First-principles data

Calculations on orthorhombic CoCu2Se3 (Pmmn) with r2SCAN yield a reflectance at 589 nm of 49.51 %, a real refractive index (589 nm) of 1.865, an imaginary refractive index (589 nm) of 2.563, a real refractive index (193 nm) of 1.623 and an imaginary refractive index (193 nm) of 1.547.
With PBEsol, we obtain for tetragonal Ga2In3P5 (P4/mmm) a reflectance at 589 nm of 63.37 %, a real refractive index (589 nm) of 3.345, an imaginary refractive index (589 nm) of 4.201, a real refractive index (193 nm) of 0.827 and an imaginary refractive index (193 nm) of 2.419.
With PBEsol, we obtain for cubic Al12Mn (Im-3) a reflectance at 589 nm of 74.73 %, a real refractive index (589 nm) of 4.375, an imaginary refractive index (589 nm) of 6.353, a real refractive index (193 nm) of 0.329 and an imaginary refractive index (193 nm) of 2.378.
With v2-sregTM, we obtain for tetragonal Au6PdMg (I4/mmm) a reflectance at 589 nm of 60.16 %, a real refractive index (589 nm) of 1.711, an imaginary refractive index (589 nm) of 3.135, a real refractive index (193 nm) of 1.413 and an imaginary refractive index (193 nm) of 1.486.
Calculations on tetragonal MoW4Nb3 (P4/mmm) (under uniaxial strain of -2% in the [110] direction) with r2SCAN yield a reflectance at 589 nm of 56.94 %, a real refractive index (589 nm) of 3.306, an imaginary refractive index (589 nm) of 3.488, a real refractive index (193 nm) of 1.101 and an imaginary refractive index (193 nm) of 3.392.
With PBEsol, we obtain for stannite-type SnHgCu2Se4 ((001) in-plane biaxial strain of -1.2%) a reflectance at 589 nm of 32.28 %, a real refractive index (589 nm) of 3.016, an imaginary refractive index (589 nm) of 1.298, a real refractive index (193 nm) of 1.818 and an imaginary refractive index (193 nm) of 1.963.
With PBEsol, we obtain for rhombohedral BiCo3O8 (R-3m) (at p = 20 GPa) a reflectance at 589 nm of 38.24 %, a real refractive index (589 nm) of 3.670, an imaginary refractive index (589 nm) of 1.401, a real refractive index (193 nm) of 1.276 and an imaginary refractive index (193 nm) of 1.262.
With r2SCAN, we obtain for CaAgTe2 (P4/mmm) a reflectance at 589 nm of 10.68 %, a real refractive index (589 nm) of 1.524, an imaginary refractive index (589 nm) of 0.674, a real refractive index (193 nm) of 1.756 and an imaginary refractive index (193 nm) of 1.807.
Calculations on orthorhombic HIrS2 (Pmn21) with revPBE0 (remark: doubtful) yield a reflectance at 589 nm of 28.12 %, a real refractive index (589 nm) of 3.258 and an imaginary refractive index (589 nm) of 0.000.
Calculations on trigonal NiCo2Nb3Si3 (P3m1) with SCAN yield a reflectance at 589 nm of 49.03 %, a real refractive index (589 nm) of 4.787, an imaginary refractive index (589 nm) of 2.019, a real refractive index (193 nm) of 1.507 and an imaginary refractive index (193 nm) of 2.626.
With PBEsol, we obtain for RuP (Pnma) (at 12 GPa) a reflectance at 589 nm of 46.36 %, a real refractive index (589 nm) of 4.034, an imaginary refractive index (589 nm) of 2.177, a real refractive index (193 nm) of 2.687 and an imaginary refractive index (193 nm) of 2.676.
Calculations on tetragonal Ru2MoNb3 (P4/mmm) (under uniaxial strain of +0.75% in the [001] direction) with PBEsol yield a reflectance at 589 nm of 66.38 %, a real refractive index (589 nm) of 4.133, an imaginary refractive index (589 nm) of 4.777, a real refractive index (193 nm) of 0.915 and an imaginary refractive index (193 nm) of 3.085.
Calculations on VSn2TaTe7Se (Pm) (at 4 GPa) with r²SCAN+D3(BJ) yield a reflectance at 589 nm of 46.97 %, a real refractive index (589 nm) of 2.988, an imaginary refractive index (589 nm) of 2.576, a real refractive index (193 nm) of 1.504 and an imaginary refractive index (193 nm) of 2.194.
Calculations on monoclinic Sn3TiSSe7 (Pm) ((001) in-plane biaxial strain of -2.4%) with r²SCAN+rVV10 yield a reflectance at 589 nm of 28.78 %, a real refractive index (589 nm) of 3.080, an imaginary refractive index (589 nm) of 0.807, a real refractive index (193 nm) of 2.032 and an imaginary refractive index (193 nm) of 2.369.
Calculations on trigonal Lu2Ge2O5 (P-3m1) with HSE06 yield a reflectance at 589 nm of 23.66 %, a real refractive index (589 nm) of 2.787, an imaginary refractive index (589 nm) of 0.512, a real refractive index (193 nm) of 2.076 and an imaginary refractive index (193 nm) of 1.945.
With PBEsol, we obtain for orthorhombic SnInPd2 (Pmmm) a reflectance at 589 nm of 64.10 %, a real refractive index (589 nm) of 2.241, an imaginary refractive index (589 nm) of 3.803, a real refractive index (193 nm) of 1.081 and an imaginary refractive index (193 nm) of 2.058.
Calculations on SbBi3 (Im-3m) with OFR2 yield a reflectance at 589 nm of 97.10 %, a real refractive index (589 nm) of 0.222, an imaginary refractive index (589 nm) of 5.390, a real refractive index (193 nm) of 1.460 and an imaginary refractive index (193 nm) of 2.299.
Calculations on hexagonal SrO (strontium oxide) (P63/mmc) ((11-20) in-plane biaxial strain of -1%) with TASK yield a reflectance at 589 nm of 8.069 %, a real refractive index (589 nm) of 1.794, an imaginary refractive index (589 nm) of 0.000, a real refractive index (193 nm) of 2.148 and an imaginary refractive index (193 nm) of 0.181. Experiment gives unstrained SrO (Fm-3m) a refractive index of 1.871 (at 589 nm).
Calculations on tetragonal GaFe4Ti3 (P4/mmm) ((001) in-plane biaxial strain of +3%) with TM yield a reflectance at 589 nm of 58.46 %, a real refractive index (589 nm) of 4.797, an imaginary refractive index (589 nm) of 3.547, a real refractive index (193 nm) of 1.208 and an imaginary refractive index (193 nm) of 2.198.
Calculations on trigonal MoCs2F6 (P-3m1) with PBEsol yield a reflectance at 589 nm of 6.643 %, a real refractive index (589 nm) of 1.694, an imaginary refractive index (589 nm) of 0.000 and a real refractive index (193 nm) of 1.346.
Calculations on orthorhombic Ti3TaC2Ge2 (Pmm2) (under uniaxial strain of +1.6% in the [001] direction) with r2SCAN yield a reflectance at 589 nm of 46.55 %, a real refractive index (589 nm) of 3.608, an imaginary refractive index (589 nm) of 2.401, a real refractive index (193 nm) of 1.587 and an imaginary refractive index (193 nm) of 2.404.
With MN15-L, we obtain for trigonal TaHf5SiC3 (P3m1) a reflectance at 589 nm of 53.16 %, a real refractive index (589 nm) of 3.347, an imaginary refractive index (589 nm) of 3.112, a real refractive index (193 nm) of 1.630 and an imaginary refractive index (193 nm) of 1.897.
Calculations on monoclinic VHfSi4C6 (Cm) with r2SCAN yield a reflectance at 589 nm of 31.70 %, a real refractive index (589 nm) of 3.546, an imaginary refractive index (589 nm) of 0.315, a real refractive index (193 nm) of 2.141 and an imaginary refractive index (193 nm) of 1.658.
With PBEsol, we obtain for orthorhombic In4NAs3 (Pmm2) a reflectance at 589 nm of 34.12 %, a real refractive index (589 nm) of 3.437, an imaginary refractive index (589 nm) of 1.087, a real refractive index (193 nm) of 1.247 and an imaginary refractive index (193 nm) of 2.346.
Calculations on orthorhombic Mn3B (Pnma) with r2SCAN (remark: doubtful: two programs disagree under PBEsol) yield a reflectance at 589 nm of 54.96 %, an imaginary refractive index (589 nm) of 3.214 and an imaginary refractive index (193 nm) of 1.864.
With r2SCAN, we obtain for MgCu5Sn (P4/mmm) a reflectance at 589 nm of 80.56 %, a real refractive index (589 nm) of 0.944, an imaginary refractive index (589 nm) of 3.957, a real refractive index (193 nm) of 0.834 and an imaginary refractive index (193 nm) of 1.765.
Calculations on hexagonal BiGa2Cu6Sb (P-6m2) with PBEsol yield a reflectance at 589 nm of 75.08 %, a real refractive index (589 nm) of 1.878, an imaginary refractive index (589 nm) of 4.676, a real refractive index (193 nm) of 0.825 and an imaginary refractive index (193 nm) of 2.103.
Calculations on Y3CuO (P4/mbm) with r2SCAN yield a reflectance at 589 nm of 51.21 %, a real refractive index (589 nm) of 2.288, an imaginary refractive index (589 nm) of 2.819, a real refractive index (193 nm) of 1.328 and an imaginary refractive index (193 nm) of 1.541.
Calculations on SrCaSe4 (P4/nbm) (on the lattice of SrCaTe4) with HSE12s yield a reflectance at 589 nm of 18.88 %, a real refractive index (589 nm) of 2.537, an imaginary refractive index (589 nm) of 0.001, a real refractive index (193 nm) of 2.133 and an imaginary refractive index (193 nm) of 2.197.
With LDA, we obtain for tetragonal Ga2HgCoSr (P4/mmm) a reflectance at 589 nm of 54.35 %, a real refractive index (589 nm) of 4.229, an imaginary refractive index (589 nm) of 3.117, a real refractive index (193 nm) of 0.974 and an imaginary refractive index (193 nm) of 1.883.
Calculations on alpha-Ga2O3 (R-3c) (+6.75% shear strain between [11-20] and [1-100]) with HSE06+BSE yield a reflectance at 589 nm of 12.58 % and a real refractive index (589 nm) of 2.099. When Ga2O3 (R-3c) is measured, the refractive index is 2.01 (film, 269 nm, at 633 nm, spectroscopic ellipsometry).
Calculations on hexagonal WSi2 (P6222) with PBEsol yield a reflectance at 589 nm of 54.71 %, a real refractive index (589 nm) of 5.274, an imaginary refractive index (589 nm) of 2.687, a real refractive index (193 nm) of 2.332 and an imaginary refractive index (193 nm) of 3.647. In experiments on WSi2 (C11b, I4/mmm), the refractive index is 3.793 (single crystal, at 400 nm, in the basal plane, reflectivity and ellipsometry).